First-principles data

With r²SCAN, we obtain for Ba3O9Y4 [R32] a cell volume per atom of 17 Å3/atom.

Calculations on Na2LiBiO4 [P2/c] with r2SCAN+rVV10 yield a cell volume per atom of 12 Å3/atom.

With r²SCAN, we obtain for Al4BaO7 [Pnma] a cell volume per atom of 14 Å3/atom.

Calculations on K7YIrTa7O24 [P1] with r2SCANh yield a cell volume per atom of 13 Å3/atom.

Calculations on Ag2O4Zr [I41/a] with r²SCAN yield a cell volume per atom of 12 Å3/atom.

With r²SCAN, we obtain for Fe2Ga [Pnma] a cell volume per atom of 13 Å3/atom.

With r2SCAN+U, we obtain for MnO10Ti4 [I41/a] a cell volume per atom of 11 Å3/atom.

With r²SCAN, we obtain for beta-beryllium monoxide a cell volume per atom of 7 Å3/atom. Experiment gives it a volume of 6.97 Å³/atom (diffraction).

Calculations on Al2As4Ca3 [C2/c] with r2SCAN+rVV10 yield a cell volume per atom of 24 Å3/atom.

With r2SCAN+rVV10, we obtain for PdAgBi [P63/mmc] a cell volume per atom of 20 Å3/atom.

With r²SCAN, we obtain for N2Nb3O4 [P42/n] a cell volume per atom of 12 Å3/atom.

With r²SCAN, we obtain for RaBaTi2Si3O12 [P213] a cell volume per atom of 13 Å3/atom.

Calculations on Ge9Si4Sn2 [C2221] with r2SCAN+rVV10 yield a cell volume per atom of 24 Å3/atom.

With GGA-PBEsol, we obtain for La7O32SiTa7Th [P1] a cell volume per atom of 13 Å3/atom.

With r2SCAN+U, we obtain for RaCuO2 [P4/mmm] a cell volume per atom of 16 Å3/atom.

With r²SCAN, we obtain for Mo4O17V2 [P-1] a cell volume per atom of 14 Å3/atom.

With r2SCAN+rVV10, we obtain for Al2As3In [Pmn21] a cell volume per atom of 24 Å3/atom.

With r²SCAN, we obtain for BaPt2O4 [P-1] (no spin) a cell volume per atom of 15 Å3/atom.

With r²SCAN, we obtain for As12CdMg5Sn6 [I-4] a cell volume per atom of 28 Å3/atom.

With r2SCAN+rVV10, we obtain for Mg3ZnBeTe5 [P21] a cell volume per atom of 30 Å3/atom.

Calculations on CaInN [P63mc] with r2SCAN+rVV10 yield a cell volume per atom of 18 Å3/atom.

With r2SCAN+rVV10, we obtain for CsNb8Si2Te8 [P4/m] a cell volume per atom of 27 Å3/atom.

Calculations on IrMgOsV [Pmma] with r²SCAN yield a cell volume per atom of 14 Å3/atom.

With r²SCAN, we obtain for Al3Ru8Sn2Ta3 [Pm-3m] a cell volume per atom of 15 Å3/atom.